We ran non-SCC DFTB (tight binding) on silicon dioxide in P6322 and found that its atomic volume is 14.7 Å³/atom. As measured, SiO2 (P3221) has a volume of 12.54 Å³/atom (diffraction).

We ran HSE06 on HgZnS2 in P63mc (on the lattice of HgZnSe2) and found that its calculated bandgap is 0.84 eV.

When WCu2Co in R-3m is calculated with PBEsol+DMFT, the calculated bandgap is 0.00 eV.

We ran r2SCAN on FrLiHgTe2 in I-4m2 and found that its calculated minimum direct band gap is 1.006 eV.

We ran r2SCAN+D3(BJ) on ScTeCl in Pmmn and found that its atomic volume is 28.6 Å³/atom.

When Co2Pt4AuCu in P4mm (+3% biaxial strain in the (110) plane) is calculated with PBEsol, the density of electronic states g(E) within roughly 0.2 eV on either side of the Fermi level is 0.891 states/eV per atom, the spin polarization ratio near the Fermi energy is -46.43 %, the largest atomic spin magnetic moment is 1.980 μB and the mean biaxial stress (tension positive) is 6.172 GPa.

When Hg3Mg4S3Te4 in R3m is calculated with PET-OMat-S (machine-learned potential), the lowest optical phonon frequency at Γ (imaginary shown as negative) is 16.02 cm^-1.

We ran PBEsol on Fe3Sn4 in C2/m (at 1.5 GPa) and found that its density of electronic states g(E) within roughly 0.4 eV on either side of the Fermi level is 0.701 states/eV per atom and its largest atomic spin magnetic moment is 2.063 μB.

We ran HSE06 on GeSe2 in I-42d (-1.5% biaxial strain in the (110) plane) and found that its lattice constant a is 6.012 Å, its c is 9.375 Å, its volumetric mass density is 4.522 g/cm3, its average nearest-neighbor distance is 2.365 Å, its shortest bond length from Ge to its first coordination sphere is 2.365 Å and its distance from Ge to its farthest first-shell neighbor is 2.367 Å. In experiments on unstrained GeSe2 (I-42d), a = 5.731, c = 9.691 Å (powder X-ray diffraction). In experiments on unstrained GeSe2 (amorphous), the density is 4.16 g/cm³ (293 K).

We ran PBEsol on MnAuPd in I4mm (remark: not the ground state; without LO-TO splitting) and found that its ω_max(Γ) is 206 cm^-1.

When higher manganese silicide Mn4Si7 (+1.6% uniaxial strain along [001]) is calculated with PBEsol (remark: doubtful: the result may have an error that comes from the set-up or the analysis), the m_e* is 2.80 m₀.

We ran AM05 on Y6In2O in Fm-3m and found that its density of electronic states g(E) within roughly 0.2 eV on either side of the Fermi level is 0.843 states/eV per atom.

We ran r2SCAN on Au3Cu in Imm2 and found that its atomic volume is 16.2 Å³/atom. When Au3Cu (Pm-3m) is measured, the volume is 17.07 Å³/atom (diffraction).

We ran GFN1-xTB (tight binding) on Be4ZnTe5 in I-4m2 and found that its G_H is 48.66 GPa, its Young's modulus (Voigt–Reuss–Hill average) is 121.3 GPa, its C11 is 156.7 GPa, its C12 is 26.36 GPa, its C13 is 56.42 GPa and its C33 is 125.1 GPa.

We ran PBEsol on magnesium metaphosphate in P-31m (on the lattice of MgAs2O6) and found that its C33 is 142.6 GPa, its C44 is 42.49 GPa, its isotropic Poisson ratio (VRH) is 0.164, its longitudinal sound speed in the polycrystalline material is 7.433 km s⁻¹, its transverse wave speed c_T in a polycrystalline solid is 4.713 km s⁻¹ and its Debye temperature (elastic) is 714.1 K.

We ran PET-OMat-S (machine-learned potential) on MnPSiO in Pmc21 (remark: without LO-TO splitting) and found that its ω_max(Γ) is 983 cm^-1.

When GeZr3SnO10 in R3m (on the lattice of HfZr3SnO10) is calculated with PBEsol, the calculated bandgap is 1.34 eV.

When hcp Al in P63/mmc (+1.6% uniaxial strain along [0001]) is calculated with OFR2, the density of electronic states g(E) within roughly 0.2 eV on either side of the Fermi level is 0.416 states/eV per atom and the mean carrier speed at the Fermi energy is 14.49 10⁵ m/s.

We ran r2SCAN on Au2CdZn in P4/mmm and found that its volumetric mass density is 13.76 g/cm3, its average nearest-neighbor distance is 2.769 Å, its lattice constant a is 3.143 Å, its c is 6.985 Å and its average distance from the Cd site to its 12 nearest neighbors is 3.017 Å.

When Ta7W5 in Cmmm is calculated with PBEsol, the density of electronic states g(E) within roughly 0.4 eV on either side of the Fermi level is 0.822 states/eV per atom.

We ran HSE03 on Sc2W2BC2 in P1 (+0.8% biaxial strain in the (001) plane) and found that its density of electronic states g(E) within roughly 0.4 eV on either side of the Fermi level is 0.356 states/eV per atom.

When In5Al3P4Sb4 in R3m (+0.8% biaxial strain in the (0001) plane) is calculated with PET-OMat-S+D3(BJ) (machine-learned potential), the atomic volume is 28.2 Å³/atom.

When germanium diiodide in P63mc is calculated with r2SCAN+rVV10, the m_e* is 0.30 m₀.

We ran r2SCAN+rVV10 on NaLiCoS2 in Cm and found that its calculated bandgap is 1.21 eV.

When Sc6Zn7 in R-3m is calculated with MACE-MPA-0 (machine-learned potential) (remark: without LO-TO splitting), the ω_max(Γ) is 201 cm^-1.

When RuNi2Cu5 in C2/m is calculated with MACE-MPA-0 (machine-learned potential), the incompressibility is 159 GPa.

We ran r2SCAN on B20 CoGe in P213 (-1.2% biaxial strain in the (001) plane) and found that its volumetric mass density is 9.216 g/cm3, its average nearest-neighbor distance is 2.352 Å, its shortest bond length from Ge to its first coordination sphere is 2.352 Å, its distance from Ge to its farthest first-shell neighbor is 2.841 Å and its lattice strain Δd/d_0 of the (001) planes is 1.192 %. When unstrained CoGe (Ni3Sn4 type, C2/m) is measured, the density is 8.24 g/cm³ (pycnometric).

When BaGe2O3 in C2/c (at 2 GPa) is calculated with evGW0@PBEsol, the onset of the high-absorption region (α ≥ 10/μm) is 3.280 eV, the optical reflectivity at a wavelength of 589 nm is 14.26 %, the RI at 589 nm is 2.213, the k at 589 nm is 0.000, the RI at 193 nm is 1.950 and the k at 193 nm is 0.882.

When Sc4SiPS2 in Cccm is calculated with BEEF-vdW, the density of electronic states g(E) within roughly 0.4 eV on either side of the Fermi level is 0.268 states/eV per atom.

We ran PBEsol+DMFT on HfCrIr6 in P4/mmm and found that its largest screened d-shell local moment in the paramagnetic phase is 0.571 μB, its highest instantaneous on-site magnetic moment of the d electrons is 2.122 μB and its mass enhancement factor is 1.203.

We ran LDA on ScIrFeB2 in I-4m2 (remark: doubtful) and found that its atomic volume is 10.8 Å³/atom.

We ran r2SCAN on ZnHfN2 in I41/amd and found that its orientationally averaged effective hole mass (harmonic average) is 0.572 m₀ and its median of the energy distribution of optical transitions is 5.826 eV.